YNiSi3 (Cmmm)
functional: B3LYP
mean atomic volume: 17 A^3/atom
measured: YNiSi3 (Amm2): volume 16.59 Å³/atom (diffraction)

YNi2B2C (I4/mmm)
functional: GGA-PBE
mean atomic volume: 11 A^3/atom

Pb3O4 (P42/mbc)
functional: r2SCAN meta-GGA
mean atomic volume: 19 A^3/atom
measured: volume 18.20 Å³/atom (293 K, diffraction)

Ho-211 (BaHo2CuO5)
functional: RPBE
mean atomic volume: 14 A^3/atom
measured: volume 13.67 Å³/atom (diffraction)

Na3VB6O13 (P2_12_12_1)
functional: PBE+U
remark: it relaxed far from the starting structure
mean atomic volume: 11 A^3/atom
measured: volume 10.77 Å³/atom (273 K, diffraction)

tetragonal TlSe (I4/mcm)
functional: PET-OMATPES (a learned potential that was trained on r2SCAN), at its own relaxed structure and not DFT's
mean atomic volume: 29 A^3/atom
measured: volume 28.02 Å³/atom (diffraction)

NaInO2 (R-3m)
functional: r2SCAN meta-GGA
mean atomic volume: 12 A^3/atom

Cr2AlC MAX phase
functional: HSEsol
mean atomic volume: 11 A^3/atom

Cs2Hg6S7 (P4_2nm)
functional: GGA-PBEsol
mean atomic volume: 27 A^3/atom
measured: volume 27.62 Å³/atom (215 K, diffraction)

LuNi2B2C (I4/mmm)
functional: PBEsol, at 300 K with vibrations, on the crystal relaxed again in that
mean atomic volume: 10 A^3/atom

hcp Mg (P63/mmc)
functional: revPBE
mean atomic volume: 24 A^3/atom
measured: volume 23.24 Å³/atom (diffraction)

half-Heusler MnPtSn (F-43m)
functional: optB88-vdW
mean atomic volume: 20 A^3/atom
measured: volume 20.48 Å³/atom (diffraction)

orthorhombic SrZrO3 (Pnma)
functional: revTPSS
mean atomic volume: 14 A^3/atom
measured: volume 13.79 Å³/atom (diffraction)

B2 RhGa (Pm-3m)
functional: revPBE
mean atomic volume: 14 A^3/atom
measured: volume 13.55 Å³/atom (diffraction)

Cs3Sb2I9 (P-3m1)
functional: AM05
mean atomic volume: 48 A^3/atom
measured: volume 45.73 Å³/atom (diffraction)

Cs2CuNbSe4 (Fddd)
functional: vdW-DF2
mean atomic volume: 37 A^3/atom
measured: volume 33.39 Å³/atom (293 K, diffraction)